First-principles data

crystal  space group  case  theory  remark  result  experiment
Ti7Ru6Os3Sb4  R3m  -  DFT (r2SCAN)  -  calculated band gap 0.29 eV  -
NiIrCl5  P-1  -  r²SCAN+U+rVV10  -  cell volume per atom 20.2 A^3/atom  -
Rh6BeAl5  P4/mmm  -  DFT (r2SCAN)  -  bulk modulus 216 GPa  -
CoRu3As8  P2/m  -  DFT (r2SCAN)  -  largest local moment 0.84 μB; magnetic polarization J 0.00 T; magnetic energy difference ΔE = E_other − EFM (lowest-energy other order) -18 meV per magnetic atom  -
Cu2O(SeO3)  P41  -  r²SCAN+U  -  net magnetization 0.00 μB per atom  Cu2O(SeO3) (P213): saturation moment per atom 0.1429 μB (single crystal, 2 K, SQUID magnetometry)
CoBeSi  Cmcm  treated as non-magnetic  DFT (r2SCAN)  -  heat of formation -0.26 eV/atom  -
Cu2MoO5  P21/c  -  r²SCAN+U  not an altermagnet  current spin polarization P (maximized over direction) 0.00 %; max. AM spin splitting 0.00 eV; average altermagnetic spin splitting 0.000 eV  -
RuRh2PtAl4  P4/mmm  -  DFT (r2SCAN)  -  cell volume per atom 13.4 A^3/atom  -
WCoBe  Imma  (001) surface  DFT (r2SCAN)  -  vacuum work function 4.53 eV  -
InSbO3  P-43m  -  r²SCAN+rVV10  -  heat of formation -1.60 eV/atom  -
Hg3BeS4  P42/mcm  -  r²SCAN+rVV10  -  cell volume per atom 27.3 A^3/atom  -
Sr2CoGaO5  Cc  -  r²SCAN+U  -  shear modulus 55 GPa; Young's modulus 142 GPa  -
SrHgSn  P63mc  -  HSE06 with spin-orbit coupling  -  energy gap Eg from HSE06 with spin-orbit interaction 0.00 eV; E_inv (HSE06, negative for inverted bands) -1.13 eV  -
GaGe14Sb  F-43m  (311) surface  DFT (r2SCAN)  -  specific surface energy 1.04 J m⁻²  -
IrWO5  Cc  -  r²SCAN+rVV10  -  crystal density 9.57 g/cm³; energy above the convex hull of competing phases 54 meV/atom; E_coh 6.02 eV/atom; D(EF) 0.25 per eV per atom  -
Ta4V13W2CrB16  I4/m  -  DFT (r2SCAN)  -  bulk modulus 269 GPa  -